DFT results

At the DFT-LDA level, the neutral V_Ga defect in Al4GaBN6 [P3, no. 143] (72-atom cell) shows a total spin moment per cell of 1.075 μB and a largest local spin magnetic moment μ_spin of 0.161 μB.
At the DFT (PBEsol) level, PtCo4Ir3 (110) [P4mm, no. 99] (7.5 Å film) shows a specific surface energy of 2.91 J m-2.
According to DFT (PBEsol), Pb substituting for Li (site 1 of 3) in Li2PtO3 [C2/m] (1 in 12) has a calculated largest energy gap near the Fermi level of 1.381 eV and a calculated energy gap between occupied and unoccupied states of 0.000 eV. As measured, undoped Li2PtO3 (C2/m) has a band gap of 2.3 eV (UV-visible reflectance).
According to hybrid DFT (HSE06), the Mn_Ti defect in CuMoTiZr [F-43m, no. 216] (1 in 8) (remark: doubtful) has a substitution energy E_sub of 0.75 eV.
At the DFT-LDA level, the (100) surface of MgSc2Pt2 [P4/mbm] (3.7 Å film) shows a specific surface energy of 1.89 J m-2.
According to DFT (PBEsol), the neutral V_Cd defect (site 2 of 3) in Zn4Cd3O7 [R3m, no. 160] (42-atom cell, from the pure elements) has a formation energy E_f of 4.85 eV.
According to DFT-LDA, the Au_Hf defect (6-fold site) in Hf3Ge2 [P4/mbm, no. 127] (1 in 18) (remark: doubtful: it includes the strain energy of another functional's geometry) has a substitution energy E_sub of 2.38 eV.
According to GAM, Bi2BaAs [C2/m, no. 12] (remark: doubtful: it includes the strain energy of another functional's geometry) has a formation enthalpy of -0.25 eV/atom.
According to TM, Pd9Sn2Bi [P4/mmm] (remark: doubtful: it includes the strain energy of another functional's geometry) has a formation enthalpy of -0.49 eV/atom.
At the hybrid DFT (HSE06) level, In substituting for Hg (site 4 of 4) in Hg4Zn3Te7 [Cm] (1 in 12) shows a calculated largest energy gap near the Fermi level of 0.344 eV and a calculated energy gap between occupied and unoccupied states of 0.000 eV.
At the optB88-vdW level, a 2D sheet of Bi2Te3-type indium(III) telluride [R-3m, no. 166] (3 layers) (remark: doubtful) shows a density of states within about 0.2 eV of the Fermi energy of 0.375 states/eV per atom.
At the HSE12s level, scheelite-type lithium scandium tetrafluoride (001) (5.0 Å film) shows an electron affinity χ of 1.41 eV.
At the SCAN+rVV10 level, Sc2TeSe (11-20) [P6_3/mmc, no. 194] (9.7 Å film) shows a calculated energy gap of 0.00 eV.
At the DFT-LDA level, a neutral O interstitial in CaH2O2 [P-3m1] (45-atom cell) shows a calculated largest energy gap near the Fermi level of 3.605 eV and a calculated energy gap between occupied and unoccupied states of 3.605 eV.
According to MS-PBEl, the Au_Co defect in L12 Co3V (1 in 24) has a density of states within about 0.4 eV of the Fermi energy of 0.731 states/eV per atom.
At the MS-B86bl level, the Mn_Lu defect in M-type lutetium tantalate [C2/c, no. 15] (1 in 4) shows a total spin moment per cell of 4 μB and a largest local spin magnetic moment μ_spin of 3.691 μB.
According to TASK, Br substituting for S (site 1 of 3) in BaCaGeS4 [P21/m] (1 in 16) (remark: doubtful) has a calculated largest energy gap near the Fermi level of 1.218 eV.
At the DD-RSH-CAM level, Co substituting for B in BN [F-43m] (3.7% Co) shows a calculated energy gap between occupied and unoccupied states of 0.000 eV, a total spin moment per cell of 2 μB and a largest local spin magnetic moment μ_spin of 2.297 μB.
According to HSE12s, InAu2 (101) [I4/mcm, no. 140] (11.4 Å film) has an E_vac − EF of 4.57 eV.
According to optB86b-vdW, the (110) surface of Ni3Fe [P4/mmm] (7.0 Å film) (remark: doubtful: it includes the strain energy of another functional's geometry) has a specific surface energy of 2.64 J m-2.
At the r2SCAN+SOC level, the neutral V_Y defect (next to 2 As, 1 Ga and 3 Se) in GaY6As2Se3 [C2/m, no. 12] (36-atom cell) shows a density of states within about 0.4 eV of the Fermi energy of 0.272 states/eV per atom.
According to DFT (r2SCAN), the (100) surface of RbLiBr2 [Immm] (4.3 Å film) has a VBM depth below vacuum of 6.44 eV.
At the ωB97X level, gurimite (barium orthovanadate) shows a calculated largest energy gap near the Fermi level of 10.84 eV and a calculated energy gap between occupied and unoccupied states of 10.84 eV. As measured, it has an optical gap of 4.0 eV (rhombohedral, fundamental absorption boundary, optical absorption).
At the BEEF-vdW level, the neutral In_Ag defect (site 4 of 5) in InAg12Au3 [P4/mmm, no. 123] (32-atom cell, from the pure elements) (remark: doubtful: it includes the strain energy of another functional's geometry) shows a formation energy E_f of -0.03 eV.
At the DFT (r2SCAN) level, Al9Ga13In2N15P9 [P31m, no. 157] (far pair) shows a length of lattice vector a of 5.936 Å, a c-axis length of 22.77 Å and a shortest In···In pair distance d_min of 4.867 Å.
According to hybrid DFT (HSE06), Co substituting for Mo in 2H-MoS2 [P63/mmc] (1 in 8) (remark: doubtful: the k-mesh, or the interpolation on it, may be too coarse) has a total spin moment per cell of 1 μB.
At the DFT (r2SCAN) level, K3F2Br [Immm] shows a volume of 25.2 Å³ per atom.
At the DFT (PBEsol) level, InZr2C [R-3m, no. 166] shows a density of states within about 0.4 eV of the Fermi energy of 0.367 states/eV per atom.
According to hybrid DFT (HSE06), a thin film exposing the (100) face of Ga2Pt2Ba (about 9 Å thick, with In for the outermost Ga) has a density of states within about 0.2 eV of the Fermi energy of 0.407 states/eV per atom.
At the B1WC level, CuB2SnO6 [P-1, no. 2] shows a calculated energy gap between occupied and unoccupied states of 3.003 eV and a largest local spin magnetic moment μ_spin of 0.740 μB.
According to DFT (PBEsol), a neutral Sn-on-Cu antisite in a sheet of Cu2SnBr6 (36-atom cell) (remark: doubtful) has a total spin moment per cell of 0.430 μB and a largest local spin magnetic moment μ_spin of 0.030 μB.
According to DFT (r2SCAN), the Cu_Co defect in Ga2CoIr [P4/mmm, no. 123] (1 in 8) has a density of states within about 0.4 eV of the Fermi energy of 0.289 states/eV per atom, a spin polarisation of the electronic states near the Fermi level of 10.36 % and a largest local spin magnetic moment μ_spin of 1.097 μB.